| formula | symmetry | case | theory | remark | result | observed |
|---|---|---|---|---|---|---|
| HfVO4 | P2_1 | magnetic ordering: ferromagnetic | mBJ | - | net moment 0.17 μB/atom | - |
| rocksalt InN | Fm-3m | - | WC | - | density of states within about 0.2 eV of the Fermi level 0.048 states/eV per atom | - |
| VS2 | Imma | - | PBE+D3(BJ) | - | density of states within about 0.2 eV of the Fermi level 0.345 states/eV per atom; spin polarisation near the Fermi level 82.68 %; largest spin moment on one atom 0.935 μB | - |
| hexagonal PtPb | - | - | DFT-PBEsol | - | resistivity times mean free path, ρλ (in the basal plane) 8.565 10⁻¹⁶ Ω m²; resistivity times mean free path, ρλ (along c) 14.80 10⁻¹⁶ Ω m² | - |
| cubic NbN | - | - | DFT-r2SCAN | - | density of states within about 0.2 eV of the Fermi level 0.460 states/eV per atom; mean Fermi velocity 8.559 10⁵ m/s; energy relative to the WC type structure 258.9 meV/atom | - |
| NiAgAl3 | P3m1 | +2.4% (0001) biaxial strain | r2SCAN+rVV10 | - | calculated band gap 0.00 eV | - |
| VSiC2 | P3m1 | NSP calculation | DFT-PBE | - | volume 11.1 Å³/atom | - |
| ilmenite-type ZnSiO3 | - | - | DFT-PBE | - | shear modulus (Hill average) 57.79 GPa; Young's modulus (Hill average) 156.6 GPa; energy relative to the Ibam structure 116.8 meV/atom; Poisson's ratio (Hill average) 0.354 | - |
| PtNi3Si4 | Pm | -1% (001) biaxial strain | DFT-PBEsol | - | calculated band gap 0.00 eV | - |
| Pb3Zr2Se7 | I4/mmm | on the lattice of Pb3Zr2Te7 | DFT-PBEsol | - | mean distance to the nearest neighbour 2.848 Å; mean distance from the Se site to its first shell of neighbours 2.729 Å | - |
| InGaS3 | R3c | - | SevenNet-l3i5+D3(BJ) (machine-learned potential) | - | volume 20.3 Å³/atom | - |
| SrCo2Al9 | P6/mmm | - | DFT-PBE | - | energy of formation -0.41 eV/atom | - |
| Ge2ZrTiO6 | R3m | -1.2% uniaxial strain along [0001] | optB88-vdW | - | volume 13.3 Å³/atom | - |
| ordered W0.5Mo0.5Se2 | Pmma | +0.5% (001) biaxial strain | PBE+D3(BJ) | doubtful | static permittivity 13.9 | - |
| TaCu | R-3m | - | PET-OMat-S (machine-learned potential) | - | volume 15.6 Å³/atom | - |
| Ru2Ge3 | I4/mmm | - | DFT-PBE | - | energy of formation -0.04 eV/atom | - |
| CoZrNb2O8 | P2 | - | DFT-r2SCAN | - | net moment 0.25 μB/atom | - |
| In2NP | R3m | - | optB88-vdW | - | volume 21.3 Å³/atom | - |
| ordered In0.8Al0.2P | R3m | cell parameters taken from In4AlAs5 | PBEsol0 | - | calculated band gap 1.53 eV | In0.8Al0.2P (P63mc): band gap = 1.8 eV (nanostructure, 300 K, broad cathodoluminescence peak assigned to the shell) |
| BaO | P4/nmm | cell parameters taken from PbO | rev-vdW-DF2 | - | mean distance to the nearest neighbour 2.414 Å; mean distance from the Ba site to its 4 nearest neighbours 2.414 Å | - |
| CoAuSn4 | C2/m | - | rev-vdW-DF2 | - | density 9.097 g/cm³; mean distance to the nearest neighbour 2.797 Å; lattice constant a 12.80 Å; lattice constant b 3.111 Å; lattice constant c 6.961 Å; β of the conventional cell 105.8 ° | - |
| KI | - | freestanding sheet | DFT-PBE | - | electron affinity 1.65 eV | - |
| AgSbTi2O6 | R3 | - | MACE-MPA-0 (machine-learned potential) | - | bulk modulus 36 GPa | - |
| Ce2ZrO6 | Immm | +1.5% biaxial strain in the (100) plane | DFT-PBE | doubtful | hole mass (harmonic mean over directions) 2.284 m_e | - |
| InGa2AlSe6 | R3 | +1.6% (0001) biaxial strain | DFT-PBEsol | - | energy relative to the unstrained cell 4.882 meV/atom; mean in-plane stress, positive in tension 2.235 GPa | - |
| hexagonal MnNiGe | P6_3/mmc | - | DFT-PBE | - | lattice constant a 4.085 Å; lattice constant c 5.260 Å; density 8.139 g/cm³; mean distance to the nearest neighbour 2.449 Å; shortest distance from Ge to its first shell of neighbours 2.358 Å; longest distance from Ge to its first shell of neighbours 2.700 Å | a = 4.06 Å (NiAs type) |
| MgMnO2 | R-3m | - | MACE-MPA-0 (machine-learned potential) | not the ground state; without LO-TO splitting | top optical phonon 480 cm-1 | - |
| Sr2TiMoO6 | P4/mmm | - | MACE-MPA-0 (machine-learned potential) | - | elastic constant C44 73.17 GPa | - |
| 4H-C | - | - | DFT-PBEsol | - | volume 5.6 Å³/atom | C (Fd-3m): volume = 5.67 Å³/atom (diffraction) |
| Ru2Co3Au3 | P4mm | +2% uniaxial strain along [100] | MACE-MPA-0 (machine-learned potential) | - | volume 14.6 Å³/atom | - |
| NbReMo2Se8 | Imm2 | - | GFN1-xTB (tight binding) | doubtful: it relaxed to a cell whose proportions differ from the given one's by over 8% | volume 18.6 Å³/atom | - |
| AlB3N3P | Pmm2 | at 4.5 GPa | PBEsol+D3 | - | mean electron mass 0.33 m_e | - |